Simulation summary

At the DFT (PBE) level, a neutral Co vacancy (next to 8 Al, 1 Co and 1 Rh) in RhPtCo3Al10 [Pm] (30-atom cell, from the pure elements) (remark: doubtful: it includes the strain energy of another functional's geometry) shows a defect formation enthalpy ΔHf of 1.74 eV.
At the DFT (PBE) level, Pb2SnSeTe2 [P-3m1] shows a formation energy from the elements of -0.42 eV/atom.
At the PBEsol+D3 level, a sheet of Janus SnSSe [P3m1] (1 layer) shows a cleaving energy of 0.36 J/m2.
According to DFT (PBE), F6 Ge1 K1 Na1 [F4̄3m] has a volume of 15.8 Å³/atom.
According to DFT-LDA, Fe substituting for In in InAl2N2As [I-4m2] (1 in 5) has a substitution energy of 0.85 eV.
According to DFT (PBE), a slab cut parallel to the (001) plane of Fe2 Ni3 (thickness ≈ 13 Å, indexed as {110} in the underlying cubic cell, Co substituted for the outermost Ni) has a net magnetization of 1.69 μB per atom.
At the PBE+D3(BJ) level, a sheet of In3GaTe2Se2 [Cm] (2 layers) shows a conduction-band effective mass of 0.16 mₑ.
According to PET-MAD-S 1.6 (machine-learned potential), InAl2N2P [P3m1] (remark: without LO-TO splitting) has a highest-frequency Γ mode without LO–TO splitting of 730 cm-1.
At the hybrid DFT (HSE06) level, P at the S position (P_S) in S1 Se3 Sn2 [P2/m] (sublattice concentration 1/4) shows a theoretical largest gap near EF of 0.362 eV, a theoretical ε(lowest unoccupied) − ε(highest occupied) of 0.362 eV, a net spin magnetization integrated over the cell of 1 Bohr magnetons and a maximum atom-resolved spin moment of 0.302 Bohr magnetons.
At the rev-vdW-DF2 level, Al2 As1 P1(112̄0) [R3m] (9.9 Å thick film) shows a theoretical smallest valence-to-conduction band gap at the same k-point of 1.278 eV.
At the DFT-LDA level, the (112̄0) surface of InGaZnO₄ (IGZO) [R3m] (8.2 Å thick film) shows a surface energy γ of 1.32 J/m2.
At the MACE-MPA-0 (machine-learned potential) level, the (001) surface of CdO [Fm-3m] (11.6 Å film) shows a surface energy γ of 0.52 J/m2. In experiments on CdO (Fm-3m), the mean surface energy is 0.5 J/m² (rough surface enthalpy from heat of dissolution of powder, heat of solution calorimetry).
According to DFT-LDA, the (10-10) surface of wurtzite CdSe [P63mc] (11.4 Å film) has an E_vac − E_VBM of 5.98 eV. When CdSe (P63mc) is measured, the ionisation energy is 6.62 eV (photoemission).
According to DFT (PBEsol), C1 Ge5 [I4̄m2] has a volume of 18.9 Å³/atom.
According to r²SCAN+rVV10, Mn2SbPSe6 [R3] has a net magnetization of 0.80 μB per atom.
According to rev-vdW-DF2, Ta at the W position (Ta_W) in Mo1 Se2 Te2 W1 [P3m1] (sublattice concentration 1/4) has an a of 3.446 Å, a unit cell dimension c of 13.37 Å, an average distance from the dopant site to its 6 nearest neighbors of 2.672 Å and a ΔV_atom/V_atom of 0.381 %.
According to SevenNet-l3i5 (machine-learned potential), Al2 Nb1 Ru4 Ti1(101̄0) [R3̄m] (6.2 Å thick film) has a surface energy γ of 2.38 J/m2.
At the DFT (PBEsol) level, Al4 Ge1 O8(0 0 1) [C2/m] (7.6 Å thick film) shows an avg. NN distance rNN of 1.793 Å, a film thickness (nucleus to nucleus) of 6.780 Å and a min. internuclear distance of 1.729 Å.
According to DFT (r2SCAN), Cl at the B position (Cl_B) in Co₂B (dicobalt boride) [I4/mcm] (sublattice concentration 1/8) has an electronic DOS in a window of about ±0.4 eV centered on the Fermi energy of 0.770 states/eV per atom, a near-EF spin polarization of -56.18 %, a net spin magnetization integrated over the cell of 19.81 Bohr magnetons and a maximum atom-resolved spin moment of 1.343 Bohr magnetons.
At the DFT (r2SCAN) level, a neutral missing Ni atom (V_Ni) in L12 Pt₃Ni [Pm3̄m] (cell size N_atoms = 32) shows an electronic DOS in a window of about ±0.4 eV centered on the Fermi energy of 1.129 states/eV per atom, a near-EF spin polarization of -6.13 % and a maximum atom-resolved spin moment of 1.152 Bohr magnetons.
At the DFT (PBEsol) level, a neutral native Ge interstitial (Geᵢ) in As1 Be1 Ge1 P1 [Pm] (cell size N_atoms = 32) shows an electronic DOS in a window of about ±0.4 eV centered on the Fermi energy of 0.171 states/eV per atom.
According to PET-OMAD-S (machine-learned potential), the (11-20) surface of CuPt-ordered InAlP2 [R3m] (8.0 Å film) has a surface energy γ of 0.80 J/m2.
At the DFT (r2SCAN) level, Al6 Co1(0 0 1) [C2/m] (6.3 Å thick film) (remark: doubtful: it includes the strain energy of another functional's geometry) shows a surface energy γ of 0.99 J/m2.
According to MACE-MPA-0 (machine-learned potential), Ge1 Pt2 Si1(0 1 0) [P2₁/m] (3.6 Å thick film) has a surface energy γ of 0.88 J/m2.